First-principles data

When unstrained ZrTe5 (orthorhombic Cmcm) is measured, the band gap is 0.01 eV (single crystal, 2 K, magneto-optical transmission). Calculations on ZrTe5 (space group Cmcm, No. 63) (uniaxial strain ∥ [100]: +3%, transverse dimensions constant) with PBE+D3(BJ) yield a computed band-gap energy of 0.00 eV.
Calculations on CaSnO2 (space group R3m, No. 160) with GW (G0W0@PBE) yield a computed band-gap energy of 2.62 eV.
Calculations on SiGeO4 (space group Cmmm) (-2.25% biaxial strain in the (001) plane, other dimensions held) with GW (G0W0@PBE) yield a computed band-gap energy of 6.28 eV.
In the lab, LiF (Fm-3m) at ambient pressure shows a band gap of 13.7 eV (single crystal, direct). With GW (G0W0@PBE), we obtain for LiF (space group Fm-3m) (at 6 GPa) a computed band-gap energy of 14.29 eV.
With HSE06@PBE, we obtain for Zn3SSe2 (space group P3m1, No. 156) (uniaxial [1-100] strain of +0.5%) a computed band-gap energy of 2.46 eV.
With DFT-PBE, we obtain for MgCd2S3 (space group P63mc, No. 186) (ε_biax = -2% in the (10-10) plane) a computed band-gap energy of 1.59 eV.
With DFT-PBE, we obtain for a two-dimensional crystal of BiSb3Se2Te4 a computed band-gap energy of 0.65 eV.
Calculations on GeSi2O6 (space group C222, No. 21) with DFT-PBEsol yield a computed band-gap energy of 4.65 eV.
Experimentally, unstrained GaAs (cubic, F-43m) has a band gap of 1.42 eV (direct). Calculations on zinc blende GaAs (ε_biax = -1.6% in the (001) plane) with DFT-PBE yield a computed band-gap energy of 0.23 eV.
Calculations on Li2Au3Cl6 (space group C2/m, No. 12) with r2SCAN+D4 yield a computed band-gap energy of 0.00 eV.
Calculations on Hf2TiNbN4 (space group Pmmm) (+2% biaxial strain in the (100) plane) with DFT-PBEsol yield a computed band-gap energy of 0.00 eV.
Measurements on unstrained LiCl (Fm-3m) find a band gap of 9.5 eV (approximate, exciton absorption not clearly separated, optical absorption). With GW (G0W0@LDA), we obtain for rock salt LiCl (uniaxial strain ∥ [111]: +2%, transverse dimensions constant) a computed band-gap energy of 8.83 eV.